First-principles data

crystal & symmetry & system & method & remark & result & observed \\
\hline
Ge1 Te1 & P4/m, #83 & - & DFT-PBEsol & - & calculated electronic band gap 0.0 eV & Ge1 Te1 (distorted rock salt, R3m): band gap 0.6 eV \\
Te2 Zr3 & I4/mmm, #139 & iodine at the tellurium position (I$_\text{Te}$), 1-in-10 replacement & rVV10 & - & density of states N(E) averaged over approximately E$_{F}$ ± 0.4 eV 0.753 states/eV per atom & - \\
Co2 Cs1 S2 & I4/mmm, #139 & (100) surface, 5.6 Å thick film & PET-OMat-S (machine-learned potential) & - & γ$_{surf}$ 0.4 J m-2 & - \\
C1 S1 Sc1 Y1 & R3m, #160 & (11-20) surface, 8.9 Å thick film & DFT-PBEsol & - & γ$_{surf}$ 1.8 J m-2 & - \\
C1 Th1 & - & (001)-oriented film, thickness of about 8 Å, with substitution of the outermost Th by Nb & PBEsol+SOC & - & work function φ 4.3 eV & - \\
Ba1 Ca1 Si1 & Pnma, #62 & (010) surface, 12.5 Å thick film & DFT-PBEsol & - & calculated direct gap E$_{g}$,dir 0.252 eV & - \\
Ag1 Pd2 Sc4 & R-3m, #166 & - & DFT-PBEsol & without LO-TO splitting & maximum zone-center phonon frequency (no LO-TO splitting) 235 cm⁻¹ & - \\
Ag1 Ca3 Pd2 & P4/mmm, #123 & (110) surface, 10.0 Å thick film & HISS & - & density of states N(E) averaged over approximately E$_{F}$ ± 0.2 eV 0.258 states/eV per atom & - \\
Cd3 Pb1 Sn1 Te5 & Cm, #8 & - & DFT-PBEsol & doubtful: the cell and its end members may not have kept one structure & mixing energy relative to PbSn$_{4}$Te$_{5}$ and PbCd$_{4}$Te$_{5}$ in the I4/m structure -2.619 meV/atom & - \\
Ca2 In9 La1 & P4/mmm, #123 & - & OFR2 & - & density of states N(E) averaged over approximately E$_{F}$ ± 0.4 eV 0.510 states/eV per atom & - \\
Cu1 Fe2 Sc5 & Fmmm, #69 & - & DFT-r2SCAN & - & density of states N(E) averaged over approximately E$_{F}$ ± 0.4 eV 1.069 states/eV per atom & - \\
Pd4Te & P-421c & - & DFT-PBEsol & - & c$_{33}$ 166.2 GPa; c$_{44}$ 37.73 GPa; highest Gamma-point phonon wavenumber of the calculated cell 228.4 cm⁻¹; Hill-averaged Poisson ratio 0.407; speed of sound (longitudinal, polycrystalline) 4.236 km/s; speed of sound (shear waves, polycrystal) 1.674 km/s & - \\
Mg1 S4 Te1 Zn4 & R3m, #160 & arsenic at the sulfur position (As$_\text{S}$) (site 3 of 4), 1-in-16 replacement & DFT-HSE06 & - & calculated HOMO-LUMO energy gap ΔE$_{HL}$ 0.000 eV & - \\
Ga2 O4 Sn1 & Ama2, #40 & nitrogen at the oxygen position (N$_\text{O}$) (site 1 of 3), 1-in-24 replacement & WC & doubtful: it includes the strain energy of another functional's geometry & substitutional energy 3.8 eV & - \\
Al1 C1 Ta1 Zr1 & P6$_{3}$mc, #186 & oxygen at the carbon position (O$_\text{C}$), 5.56% O doping & DFT-HSE06 & - & density of states N(E) averaged over approximately E$_{F}$ ± 0.4 eV 0.264 states/eV per atom & - \\
Al1 Hf1 Pd14 & P4/mmm, #123 & neutral vacant palladium site (Va$_\text{Pd}$) (site 2 of 5), simulation box of 32 atoms & DFT-r2SCAN & - & average outward breathing displacement of the defect's nearest neighbours -0.023 angstrom; maximum change in position of a host atom 0.035 angstrom & - \\
Ag1 O3 Pd1 & Cmmm, #65 & carbon at the oxygen position (C$_\text{O}$) (3-fold site), 1-in-18 replacement & DFT-r2SCAN & - & density of states N(E) averaged over approximately E$_{F}$ ± 0.4 eV 0.336 states/eV per atom & - \\
O3 Rb1 & P2$_{1}$/c, #14 & (010) surface, 11.3 Å thick film & DFT-r2SCAN & - & calculated electronic band gap 0.2 eV & - \\
CoPt5Ni4 & P4/mmm & (110) surface, 5.7 Å film & AM05 & doubtful: it includes the strain energy of another functional's geometry & γ$_{surf}$ 2.7 J m-2 & - \\
Ag5 In1 Sr1 & I-4m2, #119 & (100) surface, 3.6 Å thick film & DFT-HSE06 & - & work function φ 4.2 eV & - \\
Li1 Na1 Se2 Zn1 & C2/m, #12 & (110) surface, 3.8 Å thick film & DFT-r2SCAN & - & calculated direct gap E$_{g}$,dir 3.184 eV & - \\
HfAsO4F & C2/m & Se substituting for O (site 1 of 3), 1 in 16 & TM & - & calculated widest gap in the density of states around E$_{F}$ 3.168 eV; calculated HOMO-LUMO energy gap ΔE$_{HL}$ 3.168 eV & - \\
Zr6CuTe2 & P31m & Cl substituting for Te, 1 in 12 & DFT-HSE06 & - & substitutional energy 1.9 eV & - \\
Ru3Rh2CoAl6 & Immm & (001) surface, 6.3 Å film & WC & - & density of states N(E) averaged over approximately E$_{F}$ ± 0.2 eV 0.711 states/eV per atom & - \\